Computed values

* cubic calcium fluoride: r²SCANh bulk modulus 90 GPa [measured: bulk modulus 82.7 GPa (cubic, single crystal)]
* face-centered cubic lead: PBE bulk modulus 40 GPa [measured: bulk modulus 46 GPa (fcc, 298 K)]
* CaTiSiO5 (calcium titanium silicate) [C2/c, #15]: HSEsol, Reuss's bound, as under hydrostatic pressure bulk modulus 136 GPa [measured: bulk modulus 131.4 GPa (titanite A2/a, isothermal, high-pressure A2/a phase, fit to data above 3.6 GPa, K' fixed at 4, high-pressure X-ray diffraction)]
* rock-salt YbS [Fm-3m]: PBEsol bulk modulus 72 GPa [measured: bulk modulus 74 GPa]
* α-calcium: PBEsol bulk modulus 18 GPa [measured: bulk modulus 17.2 GPa (fcc, 298 K, annealed)]
* NaMgF3 [Pnma]: HSE06 bulk modulus 74 GPa [measured: bulk modulus 75.7 GPa (orthorhombic perovskite, 298 K, adiabatic, isotropic average)]
* sylvanite (AgAuTe4): revPBE bulk modulus 20 GPa [measured: bulk modulus 41.1 GPa (low-pressure monoclinic P2/c, single crystal, 300 K, high-pressure XRD)]
* rock-salt zirconium nitride: PBE bulk modulus 251 GPa [measured: bulk modulus 248 GPa]
* rutile magnesium fluoride [P4_2/mnm, #136]: SCAN bulk modulus 110 GPa [measured: bulk modulus 99.57 GPa (rutile, polycrystal, 298 K, isothermal, ultrasonic pulse)]
* gamma-CuBr [F-43m]: LDA bulk modulus 64 GPa [measured: bulk modulus 36.6 GPa (powder, high-pressure neutron diffraction)]
* monazite-type lead chromate: vdW-DF3-opt2 bulk modulus 51 GPa [measured: bulk modulus 57 GPa (powder, 295 K, X-ray diffraction in a diamond cell)]
* B1 sodium fluoride: r2SCAN bulk modulus 56 GPa [measured: bulk modulus 48.2 GPa (298 K, adiabatic, from single-crystal elastic constants, ultrasonic)]
* C2 Ca1 K2 O6 [R-3m, #166]: optB88-vdW bulk modulus 54 GPa [measured: bulk modulus 48.8 GPa (single crystal, 298 K, single-crystal synchrotron XRD in helium to 6 GPa)]
* perovskite strontium germanate: r²SCANh bulk modulus 202 GPa [measured: bulk modulus 194 GPa (powder X-ray diffraction in a diamond anvil cell)]
* AlO(OH) (aluminum oxyhydroxide) [Pmn2_1, #31]: r2SCAN bulk modulus 172 GPa [measured: bulk modulus 162.9 GPa (single crystal, Brillouin scattering)]
* uvarovite (Ca3Cr2Si3O12): PBEsol, Reuss's bound at 300 K, on the crystal relaxed again in that bulk modulus 149 GPa [measured: bulk modulus 162 GPa (uvarovite, powder, isothermal, static compression)]